1. rutile SnO2 [P42/mnm], +3% biaxial strain in the (100) plane: GGA-PBEsol V/N 12.4 Å^3/atom [experiment: unstrained SnO2 (P42/mnm): volume = 11.92 Å³/atom (diffraction)]
2. SbNiF₆ [R-3, rhombohedral]: WC (remark: doubtful: it relaxed to a cell whose proportions differ from the given one's by over 8%) V/N 15.9 Å^3/atom
3. CoPd₂Ni₂ [I4mm, tetragonal]: PET-OMat-S (machine-learned potential) V/N 12.7 Å^3/atom
4. IrTeF [P3m1]: PET-MAD-S 1.6+D3(BJ) (machine-learned potential) V/N 18.6 Å^3/atom